Calculated properties

With revTPSS, we obtain for V2Ga5 [P4/mbm] a magnetic moment of 0.00 μB per atom.
With r2SCAN+U, we obtain for monoclinic Ca5Cu6O12 [P2/c, No. 13] a magnetic moment of 0.00 μB per atom.
With r²SCAN, we obtain for monoclinic BeSiTa2 [P2_1/m, No. 11] a magnetic moment of 0.00 μB per atom.
Calculations on rhombohedral AlFe3Li4O8 [R-3m, No. 166] with HSE yield a magnetic moment of 0.94 μB per atom.
Calculations on triclinic Li4Ni5O10 [P-1, No. 2] with r²SCAN yield a magnetic moment of 0.00 μB per atom.
Calculations on monoclinic Cs2Ni2RhSe4 [C2/m, No. 12] with HSE (remark: the magnetic order is undecided) yield a magnetic moment of 0.11 μB per atom.
Calculations on CoOF [P21] with r2SCAN+U yield a magnetic moment of 0.00 μB per atom.
Calculations on monoclinic ordered ZnSiAs0.5P1.5 [C2, No. 5] with r²SCAN yield a magnetic moment of 0.00 μB per atom.
With r2SCAN+rVV10, we obtain for orthorhombic palladium phosphide sulfide (PdPS) [Pbcn, No. 60] a magnetic moment of 0.00 μB per atom.
With r²SCAN, we obtain for cubic GeOs [P2_13, No. 198] a magnetic moment of 0.00 μB per atom.
Calculations on monoclinic Ga4Mn3 [C2/m, No. 12] with r²SCAN (remark: the magnetic order is undecided) yield a magnetic moment of 0.00 μB per atom.
Calculations on rhombohedral C2PaY [R-3m, No. 166] with r²SCAN yield a magnetic moment of 0.00 μB per atom.
Calculations on epsilon-Cu3Sn [Pmmn, No. 59] with r²SCAN yield a magnetic moment of 0.00 μB per atom.
With r²SCAN, we obtain for triclinic Cl5FeS2 [P1, No. 1] a magnetic moment of 0.00 μB per atom.
With r2SCAN+U+rVV10, we obtain for orthorhombic Cl5CoK3 [Pnma, No. 62] a magnetic moment of 0.00 μB per atom.
Calculations on Sr4PbO6 [R-3c] with r²SCAN yield a magnetic moment of 0.00 μB per atom.
Calculations on MgCu2-type Fe2Y with r²SCAN yield a magnetic moment of 1.23 μB per atom. Measurements on Fe2Y (Fd-3m) find a saturation moment per atom of 1 μB (10 K, saturation magnetisation).
With r²SCAN, we obtain for rhombohedral Cu3Fe2MgO8 [R-3m, No. 166] a magnetic moment of 0.36 μB per atom.
Calculations on monoclinic KMgPO4·6H2O [P2_1, No. 4] with r2SCAN+rVV10 yield a magnetic moment of 0.00 μB per atom.
With r²SCAN, we obtain for monoclinic F5SrTl [C2/c, No. 15] a magnetic moment of 0.00 μB per atom.
Calculations on tetragonal Ni6SnTe2 [I-4m2, No. 119] with r²SCAN (remark: the magnetic order is undecided) yield a magnetic moment of 0.02 μB per atom.
With r²SCAN, we obtain for alpha-sodium alanate a magnetic moment of 0.00 μB per atom.
Calculations on rhombohedral ordered ZnTe0.5Se0.5 [R3m, No. 160] with r2SCAN+rVV10 yield a magnetic moment of 0.00 μB per atom.
With r2SCAN+U+rVV10, we obtain for orthorhombic MoNa3O4 [Pmn2_1, No. 31] a magnetic moment of 0.00 μB per atom.